Crystal	Space group	System	Method	Volume [Å³/atom]	experimental value
GaIn$_{2}$N$_{3}$	P$\bar{3}$m1, no. 164	at 15 GPa	r2SCAN	10.9	-
AuCl$_{6}$Zr	P$\bar{1}$, no. 2	-1% biaxial strain in the (010) plane	r2SCAN+D3(BJ)-ATM	25.0	-
L12 CrNi$_{3}$	-	+1% uniaxial strain along [001]	PBEsol	10.7	-
LaPtZn	P6$_{3}$/mmc, no. 194	-	HSE12	22.5	-
Sr2Ni2Si5Ge	Amm2	at 4 GPa	MACE-MPA-0 (machine-learned potential)	17.1	-
Hg$_{2}$SeTe$_{3}$Zn$_{2}$	Pmm2, no. 25	-	PBEsol	29.6	-
BiF$_{4}$K	P4/mmm, no. 123	-	HSE06	16.6	-
HgMgS$_{4}$Zn$_{2}$	R3m, no. 160	-	r2SCAN+rVV10	21.6	-
Al$_{4}$CuIr$_{5}$	P4/mmm, no. 123	-	PBEsol	13.2	-
Cr$_{2}$Ni$_{9}$W	P$\bar{3}$m1, no. 164	-	MACE-MPA-0 (machine-learned potential)	11.6	-
MgCdTe2	P-4m2	-	PET-MAD-S 1.6 (machine-learned potential)	34.4	-
Ba$_{2}$Cu$_{3}$	R$\bar{3}$m, no. 166	-	PBEsol	27.1	-
Y6Zn2AlIn3	I4mm	-	r2SCAN	24.7	-
Ca3STe2	I4/mmm	-	SCAN+rVV10	29.3	-
Cu$_{3}$PSSe$_{3}$	Cm, no. 8	-	LDA	18.6	-
Sc4InAl3N8	R3m	-	HSE06	10.3	-
Cu₂TlBSe₄	No. 82	-	PBEsol	20.6	-
C$_{4}$HfSi$_{3}$	Amm2, no. 38	-	WC	11.7	-
AgGaTe$_{2}$	I$\bar{4}$2d, no. 122	-	optB88-vdW	32.3	volume = 29.51 Å³/atom (diffraction)
Au3SeF2	Immm	-	HISS	18.4	-
Al$_{5}$As$_{2}$P$_{3}$	R3m, no. 160	-2.4% biaxial strain in the (0001) plane	r2SCAN	20.6	-
AgCl$_{6}$KSn	P312, no. 149	-	r2SCAN	30.0	-
MoPdTa$_{2}$	Fm$\bar{3}$m, no. 225	-	PET-OMat-S (machine-learned potential)	16.8	-
Rh$_{3}$Sb	Pm$\bar{3}$m, no. 221	-1.2% biaxial strain in the (001) plane	PBEsol	14.7	-